When CdHg2Zn3O6 (Cm) (+1.5% biaxial strain in the (100) plane) is calculated with PET-OMat-S (machine-learned potential), the volume is 15.1 A^3/atom. When W$_4$S$_3$Se$_5$ (#156) is calculated with rev-vdW-DF2, the volume is 19.6 A^3/atom. We ran PBEsol on Bi$_2$O$_2$Te (#139) and found that its volume is 19.8 A^3/atom. We ran rigid-ion Morse (force field) on GeSi$_3$O$_8$ (#65) (+0.8% biaxial strain in the (001) plane) and found that its volume is 8.7 A^3/atom. We ran PBE on NaScW2O8 (I-4) and found that its volume is 12.1 A^3/atom. We ran PET-OMAD-S (machine-learned potential) on YGaAl$_2$N$_4$ (#111) and found that its volume is 12.4 A^3/atom. We ran PBE on MnRhNiGe (F-43m) and found that its volume is 13.3 A^3/atom. We ran CHGNet 0.3.0 (machine-learned potential) on TiVO$_4$ (#47) (-0.5% biaxial strain in the (001) plane) and found that its volume is 10.4 A^3/atom. When Zn4Sb2S (P4/mmm) is calculated with PBE, the volume is 23.3 A^3/atom. In experiments on ZnO (P63mc), the volume is 11.80 Å³/atom (diffraction). When ZnO (P42/mnm) is calculated with rigid-ion Morse (force field), the volume is 12.1 A^3/atom. Experiment gives unstrained Rh (Fm-3m) a volume of 13.75 Å³/atom (diffraction). When hcp Rh (#194) (-1% uniaxial strain along [0001]) is calculated with PBE, the volume is 14.0 A^3/atom. We ran SevenNet-0 (machine-learned potential) on BaSrRu$_2$O$_6$ (#44) (-1.5% uniaxial strain along [010]) and found that its volume is 13.0 A^3/atom. When HfZr$_2$SnS$_8$ (#82) is calculated with PET-MAD-S 1.6 (machine-learned potential), the volume is 21.0 A^3/atom. When K$_6$IrCrF$_{12}$ (#166) (at 4 GPa) is calculated with PBE, the volume is 16.5 A^3/atom. We ran r2SCAN+D3(BJ) on NbWMoS$_6$ (#8) (+3% biaxial strain in the (010) plane) and found that its volume is 19.2 A^3/atom. When unstrained BiBr3 (C2/m) is measured, the volume is 36.37 Å³/atom (diffraction). When BiBr3 (P6322) (-1.5% biaxial strain in the (0001) plane) is calculated with PET-OMat-S+D3(BJ) (machine-learned potential), the volume is 33.0 A^3/atom. When MgZn$_2$O$_3$ (#8) is calculated with rigid-ion Morse (force field), the volume is 11.8 A^3/atom. When Cu7Zn (P2/m) is calculated with PET-OMAD-S (machine-learned potential), the volume is 11.6 A^3/atom. We ran PBEsol on cubic SrHfO$_3$ and found that its volume is 13.8 A^3/atom. In the lab, CaTiO3 (Pnma) shows a volume of 11.18 Å³/atom (diffraction). We ran PBEsol on cubic CaTiO3 (Pm-3m) and found that its volume is 11.3 A^3/atom. When Zn (P63/mmc) is measured, the volume is 15.21 Å³/atom (diffraction). We ran PBEsol on hcp Zn (P63/mmc) and found that its volume is 14.3 A^3/atom. As measured, CdSe (P63mc) has a volume of 28.05 Å³/atom (diffraction). When rocksalt CdSe is calculated with PBE, the volume is 23.7 A^3/atom. When CsRbLu$_2$Se$_4$ (#2) (P-1 order) is calculated with SevenNet-l3i5 (machine-learned potential), the volume is 31.0 A^3/atom. Measurements on unstrained ScAlO3 (Pnma) find a volume of 9.30 Å³/atom (293 K, diffraction). We ran rigid-ion Morse (force field) on ScAlO$_3$ (#155) (+1% biaxial strain in the (0001) plane) and found that its volume is 10.2 A^3/atom.